Calculated properties

Q: What does r²SCAN give for TiPt7Si8 [Pm, monoclinic]?
A: The theoretical band gap is 0.00 eV.

Task: estimate the GW (G0W0@PBE) result for Ga3ScAl2N6 [P31m, trigonal].
Answer: theoretical band gap 3.94 eV

Q: What does HSE06@PBE give for CdSnGe2O7 [C2, monoclinic] (-1% [100] uniaxial strain)?
A: The theoretical band gap is 3.62 eV.

Task: estimate the SCAN result for MoB2 [P6/mmm, hexagonal] (cell parameters taken from VB2).
Answer: theoretical band gap 0.00 eV
In the lab, unstrained MoB2 (hexagonal, P6/mmm) shows a band gap of 0 eV (metallic, no gap).

Task: estimate the PBE0@PBE result for InB2N3 [Cmc21, orthorhombic] (-1.5% (100) biaxial strain).
Answer: theoretical band gap 3.12 eV

Q: What does HSE06@PBE give for Ge2SiN4 [I-42d] (-1.5% biaxial strain in the (100) plane)?
A: The theoretical band gap is 4.23 eV.

Q: What does GGA-PBEsol give for HgSnBi2 [R3m, rhombohedral]?
A: The theoretical band gap is 0.00 eV.

Task: estimate the GGA-PBE result for Pb3CdSn2Te6 [Amm2, orthorhombic] (-2% (100) biaxial strain).
Answer: theoretical band gap 0.00 eV

Task: estimate the WC result for InBSb2 [P3m1, trigonal].
Answer: theoretical band gap 0.00 eV

Task: estimate the HSE result for zinc-blende InN.
Answer: theoretical band gap 0.37 eV
Measurements on it find a band gap of 0.61 eV (zincblende, direct).

Q: What does PBE0@PBE give for SnPtS4 [C2/m, monoclinic]?
A: The theoretical band gap is 1.84 eV.

Q: What does r²SCAN give for ZnSiN2 [P-6m2, hexagonal]?
A: The theoretical band gap is 0.00 eV.

Task: estimate the HSE06@PBE result for CsCl-type AgCl.
Answer: theoretical band gap 1.98 eV
As measured, AgCl (phase not stated) has a band gap of 3.2 eV (50 K).

Task: estimate the HSE result for Rb2CsScF6 [I4/m, tetragonal] (+2.4% (110) biaxial strain).
Answer: theoretical band gap 7.91 eV

Q: What does PBE0 give for TiZrS4 [P-3m1, trigonal] (+2.4% (0001) biaxial strain)?
A: The theoretical band gap is 1.70 eV.

Q: What does GW (G0W0@LDA) give for BN [F-43m] (-1.5% uniaxial strain along [111])?
A: The theoretical band gap is 6.29 eV.
When unstrained BN (zincblende, F-43m) is measured, the band gap is 6.4 eV (300 K).

Q: What does optB86b-vdW give for NbW2MoS8 [Pmm2, orthorhombic] (cell parameters taken from NbW2MoSe8)?
A: The theoretical band gap is 0.00 eV.

Task: estimate the HSE06@PBE result for MgZn2Se3 [P3m1] (on the lattice of MgZn2S3).
Answer: theoretical band gap 3.26 eV

Task: estimate the GGA-PBEsol result for an isolated sheet of In2Ga4Se3S3 (ε = +6% along the shortest lattice translation, zero transverse strain).
Answer: theoretical band gap 1.35 eV

Q: What does r²SCAN give for LT-TiPtGe?
A: The theoretical band gap is 1.09 eV.

Q: What does HSE give for Pb3Hg3STe5 [Pmmm, orthorhombic]?
A: The theoretical band gap is 0.00 eV.

Task: estimate the HSE result for Sn4SSe3 [Cm, monoclinic] (remark: doubtful: the step to a band edge, which was taken from another method's bands, may not hold here).
Answer: theoretical band gap 0.00 eV
Experimentally, Sn4SSe3 (alloy, Pnma) has a band gap of 0.99 eV (77 K).

Task: estimate the vdW-DF result for CaTiB4C4 [P4/m].
Answer: theoretical band gap 0.00 eV

Q: What does GGA-PBEsol give for RuRhCo2Al4 [Pmm2, orthorhombic] (-0.8% [010] uniaxial strain)?
A: The theoretical band gap is 0.00 eV.

Task: estimate the HSE result for InAl3N4 [P3m1, trigonal].
Answer: theoretical band gap 2.55 eV

Q: What does HSE06@PBE give for BaMoS4 [I41/a, tetragonal] (-3% [001] uniaxial strain)?
A: The theoretical band gap is 2.04 eV.

Task: estimate the PBE0 result for alpha-Si3N4.
Answer: theoretical band gap 6.82 eV
As measured, Si3N4 (P31c) has an optical gap of 5.6 eV (powder, diffuse reflectance edge).

Task: estimate the GGA-PBE result for AlInPAs [R3m, rhombohedral] (+1.6% (11-20) biaxial strain).
Answer: theoretical band gap 0.78 eV

Task: estimate the HSE06@PBE result for Zn3As2S2Cl8 [C2/m, monoclinic].
Answer: theoretical band gap 3.53 eV

Q: What does PBE0@PBE give for an isolated sheet of SnPtS3Se?
A: The theoretical band gap is 2.73 eV.

Q: What does r²SCAN give for AuNi2Sn [P-6m2, hexagonal] (cell parameters taken from AuCu2Sn)?
A: The theoretical band gap is 0.00 eV.

Q: What does HSE give for BaMgFeH6 [F-43m, cubic]?
A: The theoretical band gap is 3.07 eV.